SrLa2S2F4 (I4/mmm, #139), hole carriers / HSE06+SOC / thermopower at 600 K for a doping level of 1e+18 cm⁻³ 626 uV/K / thermopower at 600 K for a doping level of 1e+19 cm⁻³ 428 uV/K / thermopower at 600 K for a doping level of 1e+20 cm⁻³ 239 uV/K / thermopower at 600 K for a doping level of 1e+21 cm⁻³ 93 uV/K
CsMgBr3 (P63/mmc), at 300 K / r2SCAN+rVV10 / κ_L 0.99 W/(m·K) / isotopically pure lattice thermal conductivity 1.0 W/(m·K) / κ_lat (grain size 100 nm) 0.91 W/(m·K) / phonon thermal diffusivity 0.79 mm²/s / heat capacity at constant volume (C_v) 1.26 MJ/(m³ K) / specific-heat-weighted anharmonic phonon linewidth in percent of frequency 5.9
CrB-type vanadium monoboride (Cmcm, #63) / r2SCAN meta-GGA / 0 K compliance matrix element S11 2.13 1/TPa / 0 K compliance matrix element S22 1.59 1/TPa / 0 K compliance matrix element S33 1.69 1/TPa / 0 K compliance matrix element S12 -0.35 1/TPa / 0 K compliance matrix element S13 -0.46 1/TPa / 0 K compliance matrix element S23 -0.10 1/TPa
NH4FePO4·H2O (Pc) / r2SCAN+U+rVV10 (remark: without LO-TO splitting) / maximum zone-center phonon frequency (no LO-TO splitting) 3545 1/cm
AgIn2AsS2 (I-4m2, #119) / r2SCAN+rVV10 / √⟨u_c²⟩ of Ag at 298 K 0.193 Å / rms displacement of Ag perpendicular to c at 298 K 0.197 Å / √⟨u_c²⟩ of In at 298 K 0.125 Å / rms displacement of In perpendicular to c at 298 K 0.116 Å / √⟨u_c²⟩ of As at 298 K 0.115 Å / rms displacement of As perpendicular to c at 298 K 0.109 Å
Ag(C4H4N2)(NO2) (C2/c, #15) / r2SCAN+SOC / thermoelectric power of the undoped crystal along its lowest-resistivity direction at 900 K 115 uV/K / thermoelectric power of the undoped crystal along its second-best conducting axis at 900 K -824 uV/K / intrinsic S at T = 900 K along the principal axis with the smallest σ -766 uV/K
potassium zirconate (Pnma, #62) / r2SCAN meta-GGA / position of the strongest infrared absorption band 363 1/cm / maximum IR mode intensity 1403 km/mol / total IR intensity 3321 km/mol / highest LO frequency of the IR-active modes 759 1/cm
Ti2Pd2GaBi (I-42d, #122) / r2SCAN meta-GGA / average vibrational frequency of the titanium atoms 209 1/cm / average vibrational frequency of the palladium atoms 151 1/cm / average vibrational frequency of the gallium atoms 159 1/cm / average vibrational frequency of the bismuth atoms 107 1/cm
bismuth oxyselenide (I4/mmm, #139) / r2SCAN meta-GGA / Fröhlich polaron binding energy E_p (hole) 63 meV / electron Fröhlich polaron binding energy 28 meV
double perovskite Ca2MgTeO6 / r2SCAN meta-GGA / mean Ca on-site force constant 128 N/m / mean Mg on-site force constant 159 N/m / mean Te on-site force constant 797 N/m / mean O on-site force constant 218 N/m
lithium guanidinate (P21/c, #14) / r2SCAN+rVV10 / percent change in lattice parameter a per 1% change in volume 0.44 / relative change in lattice constant b (%) for a volume expansion of 1% 0.37 / % change in c per 1% change in cell volume 0.20
C6H4CuN5 (P-1, #2), hole carriers / r2SCAN+SOC (remark: The holes are so heavy that they may hop rather than move in bands, which the calculation assumes) / thermopower at 600 K for a doping level of 1e+18 cm⁻³ 779 uV/K / thermopower at 600 K for a doping level of 1e+19 cm⁻³ 580 uV/K / thermopower at 600 K for a doping level of 1e+20 cm⁻³ 382 uV/K / thermopower at 600 K for a doping level of 1e+21 cm⁻³ 181 uV/K
ordered Mg0.125Zn0.875O (P3m1, #156) / r2SCAN+SOC / Seebeck coefficient α at 900 K without doping -689 uV/K
PdTiF6 (R-3, #148), at 600 K / r2SCAN meta-GGA / upper cut-off frequency enclosing 50% of the integrated spectral thermal conductivity κ(ω) for 100 nm grains 54 1/cm / upper cut-off frequency enclosing 90% of the integrated spectral thermal conductivity κ(ω) for 100 nm grains 171 1/cm
molybdenum(VI) oxide (P4/nmm, #129) / HSE06+SOC / Seebeck coefficient α at 600 K without doping -515 uV/K / Seebeck coefficient α at 900 K without doping -354 uV/K
211 MAX phase vanadium aluminum carbide / r2SCAN meta-GGA / relative volume increase due to zero-point motion 0.67 % of volume / mean atomic volume V_at (T = 300 K) 11.94 Å3/atom / ρ(300 K) 4.90 g/cm3 / bulk modulus without zero-point or thermal effects 185 GPa / modulus of hydrostatic compression at a temperature of 0 K 181 GPa / modulus of hydrostatic compression at a temperature of 300 K 178 GPa [measured: density = 4.87 g/cm³ (MAX phase, single crystal, theoretical density from lattice constants), bulk modulus = 201 GPa (powder, synchrotron X-ray diffraction in diamond-anvil cell)]